rhombohedral ZnSnF$_6$ (zinc tin fluoride) (R-3) by hybrid DFT (HSE06) => average volume per atom 14.5 Å3/atom; vs experimental value: volume = 13.55 Å³/atom (diffraction)
CN|Ge3|NC at +1.5% strain with 20×10¹² electrons per cm² by DFT (r2SCAN) => Stark shift of the band gap -26 meV
MoC/1.8 nm HfO$_2$/0.7 nm SiO$_2$ gate stack (cap plane: 2 Al, O-plane vacancies: 3, contact-plane vacancies: 4) by our DFT code (PBE) => threshold voltage V$_{th}$ 0.869 V, log10 of the gate leakage current density -9.11 A/cm², channel sheet charge density 0.00125 10¹²/cm², EWF 5.07 eV, interfacial separation energy 5.72 J/m^2
Ba2PdF6 (Cmce) by r2SCAN+rVV10 => average volume per atom 17.9 Å3/atom; vs experimental value: volume = 18.02 Å³/atom (diffraction)
2H-AlGa$_3$N$_4$ with a thickness of 20 µm and a doping density of 2.4 × 10¹⁶ cm⁻³ by Golden-rule ionisation rates on PBE orbitals with energies corrected to HSE06 => hole impact-ionization threshold E$_{th}$ 5.02 eV
laurionite-type BaHIO by r2SCAN+rVV10 => density 4.75 g/cm³, signed distance to the hull of all other phases (positive above) -66 meV/atom, cohesive energy of the solid 4.31 eV atom⁻¹
Re2Si (I4/mmm) by DFT (r2SCAN) => density 16.48 g/cm³, signed distance to the hull of all other phases (positive above) 28 meV/atom, cohesive energy of the solid 6.70 eV atom⁻¹, N(E$_F$) 0.36 per eV per atom
cubic Na-Li-Pt-Sn compound NaLiPtSn (F-43m) by DFT (r2SCAN) => density 8.12 g/cm³, signed distance to the hull of all other phases (positive above) 87 meV/atom, cohesive energy of the solid 3.37 eV atom⁻¹, N(E$_F$) 0.37 per eV per atom
HfVCrGa4 (P4/nmm) by DFT (r2SCAN) => net spin moment 0.13 μ_B/atom
as-grown cubic GaN with 10^16 cm⁻³ Zn doping (growth conditions: 1000 °C, anion share 1) by VASP (PBEsol with hybrid band edges) => acceptor ionization energy E$_A$ 0.370 eV
Y$_3$Si$_5$/Si interface with 3/3 ML Ge in plane 1 and a doping concentration of 2.5 × 10²⁰ cm⁻³ by DFT-PBEsol => interfacial separation energy 2.88 J/m^2
tetragonal Br$_2$FRb (P4/mmm) by DD-r2SCANH with spin-orbit coupling => excess of the smallest direct bandgap over the fundamental bandgap at the DD-r2SCANH level 0.00 eV